{"compound": "Ag₂FBr", "space_group": "P4/mmm, #123", "method": "PET-MAD-S 1.6 (machine-learned potential)", "lowest zone-centre optic mode frequency (negative when imaginary) [cm-1]": -61.47}
{"compound": "marcasite-type RuAs2", "space_group": "Pnnm", "method": "PW91", "remark": "without LO-TO splitting", "highest phonon wavenumber at q = 0 (without LO–TO splitting) [cm-1]": 291}
{"compound": "CuCrO2", "space_group": "R-3m", "method": "SevenNet-l3i5 (machine-learned potential)", "remark": "not the ground state", "mean atomic volume [A^3/atom]": 11, "experiment": "volume = 10.91 Å³/atom (diffraction)"}
{"compound": "MgGeO₃", "space_group": "P4mm, #99", "method": "vdW-DF", "remark": "doubtful", "harmonic mean of the directional hole effective masses [m₀]": 1.206}
{"compound": "PbO", "space_group": "Cmc2₁, #36", "system": "in the unit cell of SnO", "method": "rev-vdW-DF2", "harmonic mean of the directional hole effective masses [m₀]": 1.494}
{"compound": "ZnO", "space_group": "P6₃/mmc, #194", "method": "PBE+D3(BJ)", "remark": "doubtful", "mean clamped-ion dielectric constant": 5.413, "experiment": "ZnO (P63mc): electronic permittivity = 3.7"}
{"compound": "Pb₂Pd", "space_group": "I4/mcm, #140", "method": "DFT (PBEsol)", "lattice constant a [Å]": 6.875, "c-axis length [Å]": 5.813, "D_calc [g/cm3]": 12.59, "average distance from each atom to its closest neighbor [Å]": 2.940, "experiment": "a = 6.835, c = 5.821 Å (Fe2B type)"}
{"compound": "WS3", "space_group": "Pm-3m", "system": "-1.2% biaxial strain in the (111) plane", "method": "rev-vdW-DF2", "remark": "doubtful", "lowest zone-centre optic mode frequency (negative when imaginary) [cm-1]": 61.01}
{"compound": "CuAu-ordered GaAs₀.₅P₀.₅", "space_group": "P-4m2, #115", "method": "r2SCAN meta-GGA", "lowest zone-centre optic mode frequency (negative when imaginary) [cm-1]": 94.88, "mean clamped-ion dielectric constant": 10.33, "orientationally averaged refractive index in the long-wavelength limit": 3.214}
{"compound": "Al₃P₂As", "space_group": "P3m1, #156", "system": "+1.5% [0001] uniaxial strain", "method": "PBE0", "calculated smallest valence-to-conduction band gap at the same k-point [eV]": 3.995}
{"compound": "CSi₇", "space_group": "R3, #146", "method": "DFT (PBEsol)", "lattice constant a [Å]": 8.752, "c-axis length [Å]": 5.629, "D_calc [g/cm3]": 2.783, "average distance from each atom to its closest neighbor [Å]": 2.078, "shortest center-to-vertex distance in the C coordination polyhedron [Å]": 1.904, "maximum first-shell C–neighbour separation r_max [Å]": 1.981}
{"compound": "zinc blende GaN", "space_group": "F-43m, #216", "method": "r2SCAN meta-GGA", "remark": "without LO-TO splitting", "highest phonon wavenumber at q = 0 (without LO–TO splitting) [cm-1]": 548, "experiment": "highest zone-centre phonon = 552 cm⁻¹"}
{"compound": "AuPd₆Fe", "space_group": "P4/mmm, #123", "method": "DFT (PBE)", "lattice constant a [Å]": 3.955, "c-axis length [Å]": 7.853, "D_calc [g/cm3]": 12.05, "average distance from each atom to its closest neighbor [Å]": 2.741}
{"compound": "B2 YZn", "space_group": "Pm-3m", "method": "PET-OMat-S (machine-learned potential)", "ΔEf [eV per atom]": -0.4, "experiment": "formation enthalpy = -89.79 kJ/mol, or -0.4653 eV/atom (powder, 298 K, zinc vapour pressure by dew point)"}
{"compound": "AlInO₃", "space_group": "R32, #155", "system": "+2.25% [0001] uniaxial strain", "method": "r2SCAN meta-GGA", "strain energy [meV atom⁻¹]": 4.022, "applied uniaxial stress (σ > 0 for tension) [GPa]": 5.827}
{"compound": "Pd₃Co", "space_group": "P6₃/mmc, #194", "system": "in the unit cell of CoNi₃", "method": "SCAN", "electronic DOS in a window of about ±0.2 eV centered on the Fermi energy [states/eV per atom]": 0.847, "spin polarization near the Fermi level [%]": -71.84, "maximum site-projected spin moment [μB]": 2.024, "experiment": "unstrained Pd3Co (phase not stated): ordered moment = 2 μB (for Co, neutron diffraction)"}
{"compound": "cubic ZrO₂", "space_group": "Fm-3m, #225", "method": "PET-MAD-S 1.6+D3(BJ) (machine-learned potential)", "mean atomic volume [A^3/atom]": 11, "experiment": "volume = 11.34 Å³/atom (diffraction)"}
{"compound": "Zn₂AgMn₃", "space_group": "Cmmm, #65", "method": "DFT (PBEsol)", "remark": "doubtful", "length of lattice vector b [Å]": 11.55}
{"compound": "HfWO5", "space_group": "Pmma", "method": "PET-MAD-S 1.6 (machine-learned potential)", "lowest zone-centre optic mode frequency (negative when imaginary) [cm-1]": -255.5}
{"compound": "PtP₂", "space_group": "C2/c, #15", "method": "DFT (PBE)", "mean atomic volume [A^3/atom]": 17, "experiment": "PtP2 (Pa-3): volume = 15.40 Å³/atom (diffraction)"}
{"compound": "NbZr₂CN₂", "space_group": "Cm, #8", "system": "Cm-ordered, unlike-pair fraction 67%", "method": "DFT-LDA", "remark": "doubtful: the average over energy may be far from the value at the Fermi level itself, and can even change the other way", "electronic DOS in a window of about ±0.4 eV centered on the Fermi energy [states/eV per atom]": 0.476}
{"compound": "CoRhIr2Cu2", "space_group": "Pmm2", "method": "DFT (PBEsol)", "mean atomic volume [A^3/atom]": 13}
{"compound": "Bi₂MnSe₂Te₂", "space_group": "R3m, #160", "system": "under biaxial strain of +2% in the (0001) plane, other dimensions fixed", "method": "rev-vdW-DF2", "maximum site-projected spin moment [μB]": 4.229, "strain energy [meV atom⁻¹]": 6.688, "mean in-plane stress (negative in compression) [GPa]": 1.853}
{"compound": "Ru2Cu3Al5", "space_group": "P4/mmm", "method": "DFT (PBEsol)", "remark": "doubtful: it includes the strain energy of another functional's geometry", "ΔEf [eV per atom]": -0.4}
{"compound": "TaK₂Cl₆", "space_group": "Fm-3m, #225", "system": "P = 0.5 GPa", "method": "RPBE", "electronic DOS in a window of about ±0.2 eV centered on the Fermi energy [states/eV per atom]": 0.786}
{"compound": "ordered In₀.₃₇₅Sc₀.₆₂₅N", "space_group": "P3m1, #156", "method": "DFT (PBEsol)", "conduction-band effective mass [m₀]": 0.19}
{"compound": "Sn₂Ni₂CuAg₃", "space_group": "P-4m2, #115", "method": "SevenNet-0 (machine-learned potential)", "G_Hill [GPa]": 14.59, "aggregate Young's modulus Y (VRH) [GPa]": 41.80, "second-order elastic constant C11 [GPa]": 123.3, "second-order elastic constant C12 [GPa]": 92.55, "second-order elastic constant C13 [GPa]": 94.05, "second-order elastic constant C33 [GPa]": 117.8}
{"compound": "TiS", "space_group": "P-6m2, #187", "system": "+2% [0001] uniaxial strain", "method": "GFN1-xTB (tight binding)", "lowest zone-centre optic mode frequency (negative when imaginary) [cm-1]": 236.4}
{"compound": "TiSnS4", "space_group": "P3m1", "method": "DFT (PBE)", "conduction-band effective mass [m₀]": 0.87}
{"compound": "CoMnLa₂Si₂", "space_group": "P-4m2, #115", "system": "under biaxial strain of +2% in the (001) plane, other dimensions fixed", "method": "PW91", "calculated band gap [eV]": 0.0}
{"compound": "Mn₃Ba₂As₂O₂", "space_group": "I-4m2, #119", "method": "r2SCAN meta-GGA", "electronic DOS in a window of about ±0.2 eV centered on the Fermi energy [states/eV per atom]": 0.252, "maximum site-projected spin moment [μB]": 4.182}
{"compound": "NiCoGeSi", "space_group": "Pmc2₁, #26", "system": "[001], [100] shear strain component = +3.6%", "method": "DFT-LDA", "electronic DOS in a window of about ±0.2 eV centered on the Fermi energy [states/eV per atom]": 0.350, "strain energy [meV atom⁻¹]": 7.413, "σ_shear [GPa]": 5.493}